Simulation summary

Calculations on TaNb6Zn (Pm-3) with MACE-MPA-0 (machine-learned potential) yield a volume per atom of 17.9 Å3/atom.

Calculations on trigonal CsHgInF6 (P312) with PBEsol (remark: doubtful) yield a harmonic mean of the directional hole effective masses of 7.646 mₑ.

With r2SCAN, we obtain for scheelite-type BiAsO4 (-1% equibiaxial strain in (110)) an elastic strain energy of 1.535 meV/atom and a mean in-plane stress σ_∥ (positive = tensile) of -1.964 GPa.

Calculations on AlCdPt2In2 (P-4m2) with r2SCAN yield a near-Fermi-level density of states (DOS, window half-width ≈ 0.2 eV) of 0.352 states/eV per atom.

With r2SCAN, we obtain for monoclinic LaAuS2O (P21) a highest phonon frequency at q = 0 for the cell used in the calculation of 505.2 cm⁻¹.

Calculations on tetragonal LiZnAs (P4/nmm) with PBEsol yield a volume per atom of 16.9 Å3/atom.

Calculations on tetragonal Mg2Zr3Cu (P4/mmm) with r2SCAN yield a product of resistivity and electron mean free path along the c direction of 47.66 10⁻¹⁶ Ω m².

With HSE06+D3(BJ), we obtain for trigonal HfSnSe2Te2 (P-3m1) a softest optical mode frequency at q = 0 (negative if unstable) of 29.69 cm⁻¹.

With MACE-MPA-0 (machine-learned potential), we obtain for LiSc2AuO2Te2 (P-4m2) an E_f of -1.92 eV per atom.

Calculations on cubic CuPtSb (F-43m) with PET-MAD-S 1.6 (machine-learned potential) yield a G_VRH of 9.72 GPa, a Young's modulus (Voigt–Reuss–Hill average) of 28.40 GPa, an elastic stiffness c11 of 128.0 GPa, an elastic stiffness c12 of 114.2 GPa, an elastic stiffness c44 of 12.24 GPa and a polycrystalline Poisson's ratio ν (Hill average) of 0.460.

With r2SCAN, we obtain for cubic Zn2Y (Fd-3m) an EPC constant λ of 0.503 and an electron mean free path λ (300 K) of 4.587 nm.

With PBEsol, we obtain for V2AlC (R-3m) a softest optical mode frequency at q = 0 (negative if unstable) of 177.0 cm⁻¹, a phonon-limited in-plane resistivity ρ_ab at 300 K of 31.34 μΩ-cm, a phonon-limited resistivity along the c axis at 300 K of 33.98 μΩ-cm, an EPC constant λ of 0.435 and an electron mean free path λ (300 K) of 3.991 nm. Experimentally, V2AlC (P63/mmc) has a resistivity of 25 μΩ cm (300 K) and a resistivity of 26 μΩ cm (295 K).

Calculations on rhombohedral PdMnO2 (R-3m) (at the lattice parameters of PdCoO2) with PBEsol (remark: doubtful; without LO-TO splitting) yield a highest-frequency Γ mode without LO–TO splitting of 718 cm⁻¹.

With Stillinger-Weber (force field), we obtain for rhombohedral HgZn4SeTe4 (R3m) an elastic stiffness c44 of 20.18 GPa, a polycrystalline Poisson's ratio ν (Hill average) of 0.333, a longitudinal wave velocity of the polycrystalline aggregate of 3.598 km s⁻¹, a transverse acoustic velocity v_T in polycrystalline form of 1.801 km s⁻¹ and a Debye temperature derived from elastic moduli of 197.8 K.

Calculations on orthorhombic ordered Al0.5In0.5Te (I222) with MS0 yield a volume per atom of 30.0 Å3/atom.

Calculations on CaWO4 (I41/a) (+3% uniaxial strain along [001]) with SevenNet-l3i5 (machine-learned potential) yield a volume per atom of 13.8 Å3/atom. Experiment gives unstrained CaWO4 (I41/a) a volume of 13.03 Å³/atom (diffraction).

Calculations on orthorhombic AlInSbBi (Pmm2) with PBEsol yield a softest optical mode frequency at q = 0 (negative if unstable) of 35.33 cm⁻¹.

Calculations on Sb4AlP4As (I-4m2) with HSE06 yield a softest optical mode frequency at q = 0 (negative if unstable) of -50.99 cm⁻¹.

Calculations on trigonal HfSTe (P-3m1) with optB88-vdW yield a near-Fermi-level density of states (DOS, window half-width ≈ 0.2 eV) of 0.307 states/eV per atom.

Calculations on orthorhombic Hf2CuNi (Amm2) (at the lattice parameters of Hf2PtNi) with MS0 yield a near-Fermi-level density of states (DOS, window half-width ≈ 0.2 eV) of 0.983 states/eV per atom and a Fermi velocity averaged over the Fermi surface of 2.326 10⁵ m/s.

Calculations on monoclinic ordered Hf0.5Zr0.5S2 (P2/m) (uniaxial [010] strain of -3%) with optB88-vdW yield a computed bandgap of 0.76 eV.

Calculations on monoclinic Cs2ScAlTe4 (C2) (+1% equibiaxial strain in (001)) with MACE-MPA-0 (machine-learned potential) yield a volume per atom of 45.1 Å3/atom.

With HSE06+D3(BJ), we obtain for monoclinic HfVSe4 (P2/m) (remark: without LO-TO splitting) a highest-frequency Γ mode without LO–TO splitting of 277 cm⁻¹.

With r2SCAN, we obtain for V6RhGa (Pm-3) a ρ(300 K) of 96.0 μΩ-cm.

Calculations on orthorhombic ordered Mg0.75Cd0.25O (Pmmm) (uniaxial [100] strain of -0.75%) with r2SCAN yield a volume per atom of 10.4 Å3/atom.

Calculations on cubic MgTiIrAl (F-43m) with LDA yield a volume per atom of 14.4 Å3/atom.

With r2SCAN+rVV10, we obtain for rhombohedral InSbGeTe4 (R3m) a volume per atom of 30.3 Å3/atom.

With r2SCAN, we obtain for tetragonal NbVAu2 (P4/mmm) a volume per atom of 16.3 Å3/atom.

With r2SCAN+rVV10, we obtain for trigonal WMo2Se2Te4 (P3m1) (+2% equibiaxial strain in (0001)) a volume per atom of 25.4 Å3/atom.

Calculations on rhombohedral CdAl4As4S (R3m) with PBEsol yield a harmonic mean of the directional hole effective masses of 0.276 mₑ, a G_VRH of 34.26 GPa, a Young's modulus (Voigt–Reuss–Hill average) of 88.36 GPa, an elastic stiffness c11 of 122.2 GPa and an elastic stiffness c12 of 45.93 GPa.

With PBEsol, we obtain for cubic Li2MgGa (Fm-3m) an elastic stiffness c44 of 46.35 GPa, an orientationally averaged unscreened plasma frequency of 6.683 eV, an orientationally averaged ρλ figure of merit of 10.60 10⁻¹⁶ Ω m² and a polycrystalline Poisson's ratio ν (Hill average) of 0.224.

With HSEsol, we obtain for B2 PdAl (Pm-3m) a computed bandgap of 0.00 eV.